Computed values

LDA gives the Ga₆P₅Sb (010) surface (Cm) (17.6 Å thick film) a theoretical E_g^dir of 0.698 eV.
mBEEF predicts that the KRhSe₂ (112̄0) surface (R3m) (5.7 Å thick film) has an ionization potential (IP) of 3.79 eV.
HSE06 predicts that the Cs₂PbF₆ (101̄0) surface (P3̄m1) (11.1 Å thick film) has a surface energy σ of 0.14 J m⁻².
r²SCAN+rVV10 gives Cu₂MoBr₆ (R3̄) an E_f of -0.73 eV per atom.
r²SCAN gives the Ru₂RhAl₃ (110) surface (P4/mmm) (8.4 Å thick film) an avg. NN distance r_NN of 2.550 Å, an extent of the slab's atomic coordinates along the surface normal of 6.333 Å and a shortest interatomic contact of 2.520 Å.
LDA predicts that a neutral Bi-on-Tl antisite (site 1 of 2) in YTl2BiS4 (P2/m) (32-atom cell, from the pure elements) (remark: doubtful: it includes the strain energy of another functional's geometry) has an E_f of 1.62 eV.
HSE06 predicts that Ba2UCuO6 (I4/m) has a largest atomic spin magnetic moment of 0.741 Bohr magnetons.
PBEsol predicts that the P_O defect in FrSbO₃ (R3̄) (1 out of 18) has a theoretical largest energy gap near the Fermi level of 0.897 eV and a theoretical electronic gap between occupied and empty levels of 0.897 eV.
PBEsol predicts that GeSi₈C (Cm) has an E_f of 0.11 eV per atom.
PBEsol predicts that CoNi (P6̄m2) has an average DOS within approximately ±0.2 eV of the Fermi level of 1.000 states/eV per atom, a ⟨v_F⟩ of 3.361 10⁵ m/s, an electron spin polarization in an energy window around E_F of -69.67 % and a largest atomic spin magnetic moment of 1.750 Bohr magnetons. When CoNi (alloy, Fm-3m) is measured, the ordered moment is 1.8 μB (for Co, neutron diffuse scattering).
PBEsol gives Ba3Au (R-3m) a frequency of the lowest Γ-point optical mode (negative values denote imaginary frequencies) of 24.47 1/cm.
BEEF-vdW predicts that the Ni_Pt defect in ZrPtIn (F4̄3m) (1 out of 8) has an energy of substitution of 1.11 eV.
r²SCAN+rVV10 gives the Mo_Cr defect in CaCrNiAs₂ (I4̄m2) (1 out of 5) (remark: doubtful: it includes the strain energy of another functional's geometry) an energy of substitution of 0.32 eV.
HSEsol predicts that LaY₃Ru₄Pb₄Si₄ (Cm) has a theoretical band gap of 0.00 eV.
PBEsol predicts that the neutral V_Ir defect in Sr₂Ir₃Rh (R3̄m) (24-atom host supercell, chemical potentials taken from the elemental phases) has an E_f of 1.32 eV.
HSEsol gives the O_N defect (site 1 of 3) in Ta₂Nb₄CN₅ (P6̄m2) (1 out of 20) an average DOS within approximately ±0.4 eV of the Fermi level of 0.174 states/eV per atom.
r²SCAN+rVV10 predicts that the Pd_Sn defect in Cu3Au-type Pt₃Sn (1 out of 8) has an average DOS within approximately ±0.4 eV of the Fermi level of 0.574 states/eV per atom.
r²SCAN+D3(BJ) gives Si substituting for Sn (site 1 of 2) in Sn2GeSSe5 (P3m1) (1 in 8) a cell length a of 3.699 Å, a c-axis lattice parameter of 18.48 Å, an average distance from the dopant site to its 6 nearest neighbors of 2.505 Å and a relative variation of the volume per atom of -1.558 %.
PBEsol gives Zr substituting for Nb (site 2 of 3) in Nb5Cr (Cmmm) (10% Zr) an average DOS within approximately ±0.4 eV of the Fermi level of 1.283 states/eV per atom.
HSE06 gives Sn substituting for Si in Rb2SiS3 (C2/m) (1 in 6) a cell length a of 13.63 Å, a b lattice parameter of 6.947 Å, a c-axis lattice parameter of 9.817 Å, an average distance from the dopant site to its 4 nearest neighbors of 2.390 Å and a relative variation of the volume per atom of 2.124 %.
MS1 predicts that the Se_Te defect in ScSbTe (I4/mmm) (1 out of 10) has a theoretical electronic gap between occupied and empty levels of 0.000 eV.
HSE06 gives IrPTe (Pca2₁) an E_f of -0.70 eV per atom.
r²SCAN gives the neutral Ge_Si defect (site 1 of 6) in SnSi₃C₂Ge₂ (P3m1) (48-atom host supercell, chemical potentials taken from the elemental phases) an E_f of 0.52 eV.
r²SCAN predicts that the Bi_Si defect (site 9 of 10) in Sn₃GeSi₁₀ (Cm) (1 out of 50) has an energy of substitution of 1.43 eV.
HSE06 gives a neutral Cs vacancy in CsHF (C2/m) (24-atom cell) a theoretical largest energy gap near the Fermi level of 3.373 eV, a theoretical electronic gap between occupied and empty levels of 2.333 eV, a total magnetic moment per cell of 1 Bohr magnetons and a largest atomic spin magnetic moment of 0.105 Bohr magnetons.
AM05 gives Cs₂ZnSbH (P2₁/m) a theoretical band gap of 1.59 eV.
PBEsol predicts that CsNa₂TaS₄ (I4̄2m) has an E_f of -1.18 eV per atom.
r²SCAN predicts that the YAuCuSi₂ (100) surface (I4̄m2) (12.1 Å thick film) has a work function of 4.21 eV.
r²SCAN gives a neutral Ga-on-Sb antisite (next to 2 Al and 2 Ga) in Ga3AlSb4 (C2221) (32-atom cell) a mean outward relaxation of the nearest neighbours around the defect of -0.151 Å and a maximum host-atom displacement of 0.179 Å.
r²SCAN gives TaPt₈ (I4/mmm) an E_f of -0.44 eV per atom.
rVV10 gives a sheet of MoTlOI4 (C2) (1 layer) (remark: not the ground state) an energy of cleavage of 0.35 J m⁻².
r²SCAN+rVV10 predicts that a neutral W vacancy (site 2 of 2) in TaNbW2S8 (P3m1) (36-atom cell) has an average DOS within approximately ±0.4 eV of the Fermi level of 0.374 states/eV per atom.